DFT results

According to DFT-r2SCAN, calcite calcium carbonate (+3% strain applied along the [0001] axis) has a hole mass (harmonic mean over directions) of 2.628 m_e.
At the GW (G0W0@PBE) level, wurtzite boron phosphide ((11$\bar{2}$0) in-plane biaxial strain of -2.4%) shows a computed smallest direct gap of 3.189 eV. In experiments on BP (F-43m), the smallest direct gap is 4.25 eV (film, photo- and electroreflectance).
According to DFT-PBEsol, PdAuGaSb (P3m1, trigonal) (keeping the PdAuSnSb lattice) has a density of states within about 0.2 eV of the Fermi level of 0.466 states/eV per atom, a mean Fermi velocity of 6.829 10⁵ m/s, a Drude plasma energy (mean over directions) of 5.632 eV, a Drude plasma energy (in the basal plane) of 5.954 eV, a Drude plasma energy (along c) of 4.924 eV and a resistivity times mean free path, ρλ (mean over directions) of 12.22 10⁻¹⁶ Ω m².
According to DFT-r2SCAN, gallium(III) phosphide ((001) in-plane biaxial strain of -0.8%) has a volume of 20.1 Å³/atom. Experimentally, unstrained GaP (F-43m) has a volume of 20.24 Å³/atom (diffraction).
At the DFT-r2SCAN level, TiMoN$_2$ (P6$_3$/mmc, hexagonal) shows an energy of formation of -1.08 eV/atom.
According to DFT-PBE, γ-TiCu has a volume of 14.5 Å³/atom. In experiments on it, the volume is 14.22 Å³/atom (diffraction).
At the DFT-PBEsol level, moissanite-6H (silicon carbide) (initially P63mc, polymorph 1) shows a lowest optical phonon at the zone centre (negative if imaginary) of 139.7 cm⁻¹ and a lattice thermal conductivity across the c axis at 300 K of 411.6 W/(m K). Measurements on SiC (P63mc) find a thermal conductivity of 4.9 W/(cm K) (6H, in the basal plane, 298 K).
According to DFT-PBE, ordered Mg$_{0.5}$Zn$_{0.5}$O (P$\bar{4}$m2, tetragonal) ((100) in-plane biaxial strain of -2%) has a hole mass (harmonic mean over directions) of 0.768 m_e, an energy relative to the unstrained cell of 6.903 meV/atom and a mean in-plane stress, positive in tension of -4.118 GPa.
At the PET-OMAD-S (machine-learned potential) level, WRu2Al (Fm-3m) shows a bulk modulus of 259 GPa.
According to DFT-PBE, tetragonal rutile stannic oxide ((001) in-plane biaxial strain of -2%) has a computed smallest direct gap of 0.802 eV. Experimentally, unstrained SnO2 (P42/mnm) has a band gap of 3.47 eV (298 K).
According to EAM (force field), TiW2 (I4/mmm) has an elastic constant C44 of 133.6 GPa, a Poisson's ratio (Hill average) of 0.281, a longitudinal speed of sound in a polycrystal of 5.145 km/s, a transverse speed of sound in a polycrystal of 2.842 km/s and an elastic Debye temperature of 371.4 K.
According to PET-OMAD-S (machine-learned potential), wurtzite zinc(II) sulfide has a shear modulus (Hill average) of 35.04 GPa, a Young's modulus (Hill average) of 91.02 GPa, an elastic constant C11 of 125.5 GPa, an elastic constant C12 of 56.33 GPa, an elastic constant C13 of 42.44 GPa and an elastic constant C33 of 145.3 GPa. Experiment gives ZnS (P63mc) a shear modulus of 33.3 GPa (single crystal), a Young's modulus of 87.3 GPa (single crystal), a C11 of 122 GPa (single crystal, ultrasonic), a C12 of 66.3 GPa, a C13 of 50.9 GPa and a C33 of 140.8 GPa.
At the MEAM (force field) level, Cu3Au-type PtCu$_3$ (+2.4% strain applied along the [001] axis) (remark: without LO-TO splitting) shows a top optical phonon of 201 cm-1.
At the DFT-PBE level, ordered CaSe$_{0.5}$S$_{0.5}$ (P4/mmm, tetragonal) shows a mean electron mass of 0.39 m_e.
According to DFT (LDA), β-lithium aluminide has a density of states within about 0.4 eV of the Fermi level of 0.182 states/eV per atom.
At the HSE06@PBE level, NiAs-type magnesium selenide (P6$_3$/mmc, hexagonal) shows a computed band gap of 3.43 eV. Measurements on MgSe (zinc blende, F-43m) find a band gap of 4.05 eV (300 K).
According to DFT-r2SCAN, MgLi2In (Fm-3m) (on the lattice of MgAg2In) has a density of states within about 0.2 eV of the Fermi level of 0.283 states/eV per atom and a mean Fermi velocity of 10.68 10⁵ m/s.
According to DFT (LDA), MoTiC$_2$ (P$\bar{3}$m1, trigonal) has a density of states within about 0.2 eV of the Fermi level of 0.505 states/eV per atom and a mean Fermi velocity of 3.081 10⁵ m/s.
According to GW (G0W0@LDA), zinc-blende beryllium sulphide (F$\bar{4}$3m, cubic) (under uniaxial strain of +1% in the [110] direction, other dimensions fixed) has a computed band gap of 4.59 eV. Measurements on unstrained BeS (F-43m) find a band gap of 5.5 eV.
According to HSE06@PBE, cubic disodium sulfide has a computed band gap of 3.48 eV.
At the SevenNet-0 (machine-learned potential) level, cesium auride (Pm$\bar{3}$m, cubic) ((110) in-plane biaxial strain of -2.4%) shows an energy relative to the unstrained cell of 3.309 meV/atom and a mean in-plane stress, positive in tension of -0.566 GPa.
At the rev-vdW-DF2 level, Pb$_2$SnS$_2$Se (P$\bar{3}$m1, trigonal) (remark: without LO-TO splitting) shows a top optical phonon of 217 cm-1.
According to DFT-r2SCAN, KO$_3$Br (R3m, rhombohedral) (remark: doubtful) has a lattice constant c of 8.195 Å. Measurements on it find a = 6.015, c = 8.142 Å (KBrO3 type).
At the DFT-PBEsol level, RuC$_2$ (Pmmn, orthorhombic) shows a volume of 9.2 Å³/atom.